Compound, Space group, System, Method, Remark, Result, lab value
Co2Rh, P-3m1, "(10-10) surface plane, 6.8 Å thick film", GGA-PBE, -, work function 4.60 eV, -
MoSi2-type Hf2Cu, I4/mmm, "(110) surface, 6.6 Å film", r2SCAN+rVV10, -, work function 4.12 eV, -
orthorhombic SiP, -, -, PBE+D3(BJ), -, volume 19.6 Å³/atom, "volume 20.64 Å³/atom (293 K, diffraction)"
Cd3Sc, -, "thin (0001)-oriented layer, t ≈ 7 Å, outermost Cd atoms replaced with Hg", GGA-PBEsol, doubtful, density of states within about 0.2 eV of the Fermi level 0.569 states/eV per atom, -
w-AlN, -, "(10-10) surface plane, 8.1 Å thick film", r2SCAN meta-GGA, doubtful: it includes the strain energy of another functional's geometry, surface energy 2.38 J/m2, -
WSSe, P-3m1, "Cl substituting for S, 1 in 8", MS2, doubtful, net spin moment of the cell 0.128 μB; largest spin moment on one atom 0.033 μB, -
NbC, P63/mmc, "(10-10) surface plane, 12.8 Å thick film", GGA-PBEsol, doubtful: it includes the strain energy of another functional's geometry, surface energy 2.19 J/m2, NbC (Fm-3m): mean surface energy 2.35 J/m²
ordered Hf0.25Zr0.5Ti1.25N, Amm2, -, PET-OMat-S (machine-learned potential), -, shear modulus (Hill average) 103.2 GPa; Young's modulus (Hill average) 261.2 GPa; highest zone-centre vibration of the computed cell 578.5 cm⁻¹; energy of mixing from Zr3Ti5N4 and Hf3Ti5N4 in the Amm2 structure 1.753 meV/atom, -
AlCuAg2, P3m1, "(11-20) surface plane, 4.2 Å thick film", GGA-PBEsol, -, work function 4.50 eV, -
SnGeO4, Cmmm, "(100) surface, 6.5 Å film", PBE+D3(BJ), -, ionization energy 8.00 eV, -
Al4Cu, -, "thin (001)-oriented layer, t_film ≈ 12 Å, surface ∥ parent {311}_cubic, outermost Al → Mg", GGA-PBE, -, mean distance to the nearest neighbour 2.654 Å; height between the outermost atoms 10.87 Å; distance from a replaced site to the nearest atom of the rest of the film 2.820 Å, -
HfSTe, -, "v_Hf[0] center in a sheet, in-plane strain ε_xx = ε_yy = +2.4%, 36 atoms per cell", GGA-PBEsol, -, calculated widest gap near the Fermi level 0.220 eV; calculated gap between filled and empty levels 0.220 eV, -
ScSbSeTe2, R3m, "atomically thin sheet, 1 ML", optB88-vdW, doubtful, electron affinity 4.93 eV, -
ordered Si0.5Ge0.5, Imm2, "(1 0 0) surface plane, hydrogen-terminated film, 5.9 Å thick", GGA-PBE, doubtful: it includes the strain energy of another functional's geometry, surface energy relative to the bulk and H2 molecules 0.125 J/m², -
LiGeTaO5, Pnma, -, SevenNet-l3i5 (machine-learned potential), -, volume 12.6 Å³/atom, LiGeTaO5 (C2/c): volume 12.59 Å³/atom (diffraction)
ordered Cs0.5K0.5H, R-3m, -, HSE06 hybrid DFT, -, calculated widest gap near the Fermi level 3.479 eV; calculated gap between filled and empty levels 3.479 eV, -
TiSiO4, Pmc21, -, SCAN, doubtful: it includes the strain energy of another functional's geometry, energy of formation -3.14 eV/atom, -
rhombohedral BiI3, R-3, -, PBE+D3(BJ), -, volume 42.2 Å³/atom, volume 42.23 Å³/atom (diffraction)
Ni2CoFeB4, Pm, "Ni_B[0] center (site 3 of 4), vs. pure elements, 32 atoms/cell", SevenNet-l3i5 (machine-learned potential), -, defect formation energy 1.82 eV, -
PtPdTe2, Pm, -, GGA-PBE, -, energy of formation -0.28 eV/atom, -
CSi3, R-3, -, r2SCAN meta-GGA, doubtful, density of states within about 0.4 eV of the Fermi level 0.125 states/eV per atom, -
Ir2Co3, Immm, "(001) surface, 19.4 Å film", DFT-LDA, -, density of states within about 0.2 eV of the Fermi level 1.493 states/eV per atom; spin polarisation near the Fermi level -21.08 %; largest spin moment on one atom 1.564 μB, -
PtS2, Pa-3, "(1 1 1) surface plane, 10.1 Å thick film", GGA-PBEsol, -, ionization energy 5.93 eV, -
SnCdAs2, R-3m, -, GGA-PBEsol, -, volume 22.2 Å³/atom, -